{"formula": "Hf₂NS₂", "sg": "P3̄m1", "xc": "a learned potential, which relaxed it where DFT didn't", "volume after relaxation with a machine-learning potential only [Å^3/atom]": 17.19, "MLIP formation energy of the MLIP-relaxed structure [eV per atom]": -1.739, "energy above the convex hull after relaxation with a machine-learned potential alone [meV per atom]": 126}
{"formula": "NaHCl₂", "sg": "R3̄m", "xc": "r²SCAN+rVV10", "magnetic moment per atom [μB per atom]": 0.00}
{"formula": "LiTaN2", "sg": "I41/amd", "xc": "DFT (r2SCAN)", "ε∞": 9.89, "minimum optical phonon frequency at q = 0 [cm-1]": 42, "highest optical phonon frequency for q → 0 including the nonanalytic term [cm-1]": 800}
{"formula": "Ba2MnZnSb2F2", "sg": "P-4m2", "xc": "DFT (r2SCAN)", "electron density-of-states effective mass [m_0]": 0.48, "effective electron mass mn* in the direction of lowest mass [m_0]": 0.23, "maximum directional electron effective mass [m_0]": 2.86, "energy separation to the next conduction band at the CBM [eV]": 0.24, "density of states effective mass of holes mdh [m_0]": 8.14, "smallest principal effective mass of holes [m_0]": 0.63}
{"formula": "LaMg₃NiIn", "sg": "Cmcm", "xc": "DFT-PBE", "magnetic moment per atom [μB per atom]": 0.00}
{"formula": "cubic perovskite BaSiO3", "sg": "Pm-3m", "xc": "hybrid DFT (HSE06)", "magnetic moment per atom [μB per atom]": 0.00}
{"formula": "BaSb₂Te₅", "sg": "P4/mmm", "xc": "DFT (r2SCAN)", "computed band gap Eg [eV]": 0.00}
{"formula": "WS₂", "sg": "P31m", "xc": "r²SCAN, of the electrons alone, at long wavelengths", "birefringence": 2.189, "RI": 4.240, "expt.": "WS2 (P63/mmc): size of the birefringence 1.31 (roughly, optically negative, for light of 1,550 nm, by spectroscopic ellipsometry, on exfoliated multilayer flakes); WS2 (layered, uniaxial, P63/mmc): refractive index 2.44 (at 1550 nm, along c, spectroscopic ellipsometry)"}
{"formula": "HgReO₄", "sg": "P1̄", "xc": "r²SCAN+rVV10", "volume per atom [Å^3/atom]": 16.6}
{"formula": "BaCuCl", "sg": "P4/nmm", "xc": "DFT (r2SCAN)", "crystal density [g cm⁻³]": 4.06, "signed distance to the hull of all other phases (positive above) [meV per atom]": 424, "cohesive energy [eV per atom]": 3.48}
{"formula": "CaCdO₂", "sg": "I4₁/amd", "xc": "DFT (r2SCAN)", "formation energy from the elements [eV per atom]": -2.25}
{"formula": "orthorhombic LaInO3", "sg": "Pnma", "xc": "DFT (r2SCAN)", "magnetic moment per atom [μB per atom]": 0.00}
{"formula": "alpha-As₂Te₃", "sg": "C2/m", "xc": "r²SCAN+D4", "computed band gap Eg [eV]": 0.54, "expt.": "band gap 1.0 eV (298 K)"}
{"formula": "Na2(N3)(OCN)", "sg": "R3m", "xc": "DFT (r2SCAN)", "crystal density [g cm⁻³]": 1.91, "signed distance to the hull of all other phases (positive above) [meV per atom]": 134, "cohesive energy [eV per atom]": 4.55}
{"formula": "CaSb₂O₆", "sg": "P321", "xc": "DFT (r2SCAN)", "crystal density [g cm⁻³]": 5.52, "signed distance to the hull of all other phases (positive above) [meV per atom]": 29, "cohesive energy [eV per atom]": 4.73}
{"formula": "Cs₂SrH₂F₂", "sg": "I4/mmm", "xc": "r²SCAN+rVV10, harmonic", "lowest zone-centre optical mode frequency calculated with r2SCAN (negative if imaginary) [cm-1]": 47, "r2SCAN wavenumber of the highest optical mode at Γ excluding the non-analytical term [cm-1]": 941, "r2SCAN frequency of the softest cell-doubling mode (imaginary shown as negative) [cm-1]": 20, "softest unstable phonon frequency calculated with the r2SCAN functional (negative, or 0 if there is none) [cm-1]": 0, "maximum phonon energy ħω_max (r²SCAN) [cm-1]": 998, "mode-averaged phonon frequency ω_avg from the r2SCAN meta-GGA [cm-1]": 260}
{"formula": "Zr₄C₂NH", "sg": "R3̄m", "xc": "r²SCAN+rVV10", "highest magnetic moment on any atom [μ_B]": 0.09, "μ_0M_s [T]": 0.06, "Fermi-level spin polarization magnitude [%]": 27, "FM stabilisation energy against the most favourable competing order [meV per magnetic atom]": 5}
{"formula": "Hf2TcAl", "sg": "Fm-3m", "xc": "DFT (r2SCAN)", "computed band gap Eg [eV]": 0.00}
{"formula": "SbIF₂", "sg": "Amm2", "xc": "rev-vdW-DF2", "magnetic moment per atom [μB per atom]": 0.00}
{"formula": "NaCa₂N", "sg": "P6₃/mmc", "xc": "DFT (r2SCAN)", "formation energy from the elements [eV per atom]": -0.67}
{"formula": "Sr₂N", "sg": "R3̄m", "xc": "DFT-PBEsol", "formation energy from the elements [eV per atom]": -0.62}
{"formula": "SrCa₂Au₅", "sg": "Amm2", "xc": "DFT (r2SCAN)", "computed band gap Eg [eV]": 0.00}
{"formula": "YbTiN2", "sg": "R-3m", "xc": "DFT (r2SCAN)", "volume per atom [Å^3/atom]": 11.3}
{"formula": "MgIn₂Se₄", "sg": "P1̄", "xc": "r²SCAN+rVV10", "static k value": 9.8}
{"formula": "CdSe", "sg": "Fm3̄m", "xc": "r²SCAN+rVV10", "volume per atom [Å^3/atom]": 22.6, "expt.": "CdSe (P63mc): volume 28.05 Å³/atom (diffraction)"}
{"formula": "TlBa₂AgTe₄", "sg": "I4̄2m", "xc": "DFT (r2SCAN)", "remark": "without LO-TO splitting", "top zone-centre optical mode [cm-1]": 142}
{"formula": "SrCuSeF", "sg": "P4/nmm", "xc": "r²SCAN+rVV10 with independent particles and HSE06's gap", "high-frequency dielectric constant ε∞ in the independent-particle approximation": 5.32, "spread of the absorption onset energy E_onset between polarisations [eV]": 0.80, "maximum theoretical power conversion efficiency (PCE) of a solar absorber layer 500 nm thick [%]": 9.5, "linear absorption coefficient at a wavelength of 589 nm [per μm]": 0.00}
{"formula": "Th₃Bi₂Te", "sg": "P4/mmm", "xc": "r²SCAN+rVV10", "crystal density [g cm⁻³]": 11.59, "cohesive energy [eV per atom]": 5.37, "DOS at EF [per eV per atom]": 0.45}
{"formula": "K4Te3", "sg": "R-3m", "xc": "r²SCAN+rVV10", "static k value": 8.3}
{"formula": "Zn₃V₂O₈", "sg": "P4₃32", "xc": "a learned potential, at 300 K with vibrations, on a structure that the potential relaxed and DFT didn't", "V(300 K) from an ML potential including phonons [Å^3/atom]": 11.21}
{"formula": "Sc2Au", "sg": "Pnma", "case": "wavelength: 633, thickness: 10", "xc": "DFT-PBEsol", "lowest of the three principal plasma energies [eV]": 1.78, "intermediate-to-maximum principal plasma frequency ratio": 0.73}
{"formula": "Rb₂YF₅", "sg": "Cmcm", "xc": "DFT (r2SCAN)", "formation energy from the elements [eV per atom]": -3.73}